First-principles data

compound, symmetry, system, functional, atomic volume [A^3/atom], experiment
Ta2Mg2O7, "Fd-3m, cubic", -, SCAN, 11.9, -
Mg2AlSi2, Immm, -1.6% uniaxial strain along [010], r2SCAN meta-GGA, 17.7, -
Pt, Fm-3m, -, r2SCAN meta-GGA, 15.4, volume 15.08 Å³/atom (diffraction)
PdNb, "P4/mmm, tetragonal", -, AM05, 15.6, -
ZnAu3Y4, "P4/mmm, tetragonal", under biaxial strain of -2% in the (001) plane, PET-OMAD-S (machine-learned potential), 21.8, -
Hf2CN4, "P-3m1, trigonal", under biaxial strain of +2% in the (0001) plane, PET-OMat-S+D3(BJ) (machine-learned potential), 12.5, -
Cr3Ti2Hf2N7, "R3m, rhombohedral", -, DFT (PBEsol), 9.5, -
1T-hafnium disulphide, "P-3m1, trigonal", -1% axial strain in the [0001] direction, vdW-DF-C09, 21.2, -